Simulation summary

At the PBEsol level, ordered Sn<sub>0.4</sub>Si<sub>0.6</sub> (Imm2, no. 44) (biaxial ε<sub>∥</sub> = +1%, (100) plane) shows a volume per atom of 25.6 Å³/atom.
According to PBE, KYIn2Sb2 (Pmm2) (at 3 GPa) has a volume per atom of 27.5 Å³/atom.
According to PBE, NiO<sub>2</sub> (Fd-3m, no. 227) (biaxial ε<sub>∥</sub> = -3%, (001) plane) has a mass per unit volume of 4.885 g/cm³, a ⟨d<sub>NN</sub>⟩ of 1.871 Å, a shortest bond length from O to its first coordination sphere of 1.871 Å, a longest center-to-vertex distance in the O coordination polyhedron of 1.893 Å and an ε<sub>zz</sub> (z normal to the (001) plane) of 2.997 %.
According to r²SCAN+D3(BJ), MoReS<sub>4</sub> (Pm, no. 6) has a volume per atom of 17.7 Å³/atom.
According to PBEsol, half-Heusler ErNiSb (F-43m) (-2.25% biaxial strain in the (001) plane) (remark: doubtful) has a near-Fermi-level density of states (DOS, window half-width ≈ 0.2 eV) of 1.533 states/eV per atom and a spin polarization ratio near the Fermi energy of -82.97 %.
At the PBE level, rock salt InSe shows a near-Fermi-level density of states (DOS, window half-width ≈ 0.2 eV) of 0.521 states/eV per atom.
At the LDA level, a sheet of Sb8Se6Te5S shows a m<sub>h</sub>* (harmonic average over directions) of 0.249 m₀.
According to PBE, Ga4AlAs5 (Cm) (-2% uniaxial strain along [010]) has an a-axis length of 13.54 Å, a b lattice parameter of 3.999 Å, a c lattice constant of 10.01 Å, a mass per unit volume of 4.778 g/cm³, a ⟨d<sub>NN</sub>⟩ of 2.479 Å and a shortest bond length from Al to its first coordination sphere of 2.469 Å.
At the MACE-MPA-0 (machine-learned potential) level, Sn<sub>2</sub>HfGeP<sub>4</sub> (Cm, no. 8) shows a lowest zone-center optical phonon frequency (negative if imaginary) of -40.93 cm^-1.
According to GFN1-xTB (tight binding), ordered Ga<sub>0.2</sub>Al<sub>0.8</sub>As (Imm2, no. 44) (ε_[001] = -0.5%, uniaxial) has a volume per atom of 22.1 Å³/atom.
According to PBE, Ba<sub>3</sub>HfNb<sub>2</sub>O<sub>9</sub> (P4/mmm, no. 123) has a near-Fermi-level density of states (DOS, window half-width ≈ 0.4 eV) of 0.183 states/eV per atom.
At the PBE level, Cr4CN3 (Cmmm) shows a net magnetization of 0.84 μ_B/atom.
According to PET-OMat-S (machine-learned potential), orthorhombic BaPbO<sub>3</sub> (biaxial ε<sub>∥</sub> = +0.8%, (001) plane) has a volume per atom of 16.7 Å³/atom. As measured, unstrained BaPbO3 (Imma) has a volume of 15.44 Å³/atom (diffraction).
At the SevenNet-0 (machine-learned potential) level, AgCdVO<sub>4</sub> (Pnma, no. 62) (ε_[001] = -1.2%, uniaxial) shows an elastic strain energy of 0.411 meV/atom and a uniaxial stress (+ tensile, − compressive) of -0.782 GPa.
At the GFN1-xTB (tight binding) level, AlGa<sub>2</sub>As<sub>3</sub> (P3m1, no. 156) shows a lowest zone-center optical phonon frequency (negative if imaginary) of 43.60 cm^-1.
At the PBE level, ordered Ga<sub>0.75</sub>Al<sub>0.25</sub>P (Amm2, no. 38) (biaxial ε<sub>∥</sub> = -2%, (001) plane) shows a m<sub>h</sub>* (harmonic average over directions) of 0.236 m₀, an elastic strain energy of 7.272 meV/atom and a mean in-plane stress σ<sub>∥</sub> (positive = tensile) of -2.843 GPa.
According to HSE06, SrCu<sub>2</sub>B<sub>2</sub>O<sub>6</sub> (I4/mcm, no. 140) (biaxial ε<sub>∥</sub> = +3%, (100) plane) (remark: not the ground state; doubtful) has a largest on-site spin moment of 0.702 μ_B.
According to PBEsol, FeMnCdPb (P4mm, no. 99) (at 6 gigapascals) has a net magnetization of 1.42 μ_B/atom.
According to PBEsol, AgSbAsI (Pmc2<sub>1</sub>, no. 26) has a calculated bandgap energy of 0.00 eV.
According to PBEsol, ordered Mg<sub>2</sub>Sn<sub>0.5</sub>Si<sub>0.5</sub>O<sub>4</sub> (P3m1, no. 156) has a m<sub>h</sub>* (harmonic average over directions) of 3.341 m₀, a Hill shear modulus of 40.26 GPa, a Young's modulus (Voigt–Reuss–Hill average) of 107.5 GPa, a stiffness matrix element C11 of 149.9 GPa and a stiffness matrix element C12 of 78.96 GPa.
According to PBE+U, AgCrO<sub>2</sub> (C2/m, no. 12) (biaxial ε<sub>∥</sub> = +1.5%, (010) plane) has a net magnetization of 0.00 μ_B/atom.
According to PBEsol, In3GaSb2P2 (Cmm2) (at 3 GPa) has an a-axis length of 8.418 Å, a b lattice parameter of 8.506 Å, a c lattice constant of 6.013 Å, a mass per unit volume of 5.551 g/cm³ and a ⟨d<sub>NN</sub>⟩ of 2.499 Å.
At the vdW-DF level, L12 Pd<sub>3</sub>Fe shows a calculated bandgap energy of 0.00 eV. When it is measured, the band gap is 0 eV (a metal, no gap).
According to PBEsol, a sheet of SrPbPI (remark: without LO-TO splitting) has a highest Γ-point phonon frequency of 267 cm^-1.
According to PW91, a sheet of Bi2Br3I3 (+4.8% uniaxial strain in its plane, at right angles to a shortest lattice vector, other dimensions held) has a calculated bandgap energy of 2.59 eV.
According to RPBE, a sheet of WMoS4 (-0.75% biaxial strain in its plane) has a CBM depth below vacuum of 3.82 eV.
According to PBEsol, Hf3Si3N8 (R3) has a m<sub>h</sub>* (harmonic average over directions) of 1.510 m₀, a Hill shear modulus of 76.23 GPa, a Young's modulus (Voigt–Reuss–Hill average) of 197.4 GPa, a stiffness matrix element C11 of 253.0 GPa and a stiffness matrix element C12 of 116.2 GPa.
At the PBE level, ordered SrTi<sub>0.5</sub>Hf<sub>0.5</sub>O<sub>3</sub> (I4/m, no. 87) (remark: doubtful: it includes the strain energy of another functional's geometry) shows a formation enthalpy of -3.20 eV per atom.
According to r2SCAN, HgPbS<sub>2</sub> (P4/mmm, no. 123) has a near-Fermi-level density of states (DOS, window half-width ≈ 0.2 eV) of 0.202 states/eV per atom and a Fermi-surface average of v<sub>F</sub> of 7.491 10⁵ m/s.
At the PET-MAD-S 1.6+D3(BJ) (machine-learned potential) level, wolframite-type ScTaO4 (P2/c) shows a lowest zone-center optical phonon frequency (negative if imaginary) of 112.0 cm^-1.
At the r2SCAN level, Ca2FeTaO6 (P21/m) shows a largest on-site spin moment of 4.090 μ_B.
At the HSE06@PBE level, Ga<sub>2</sub>AlN<sub>3</sub> (P3m1, no. 156) (biaxial ε<sub>∥</sub> = +1.5%, (0001) plane) shows a calculated lowest direct bandgap of 3.584 eV. When Ga2AlN3 (alloy, P63mc) is measured, the band gap is 4.09 eV (film, photoluminescence peak).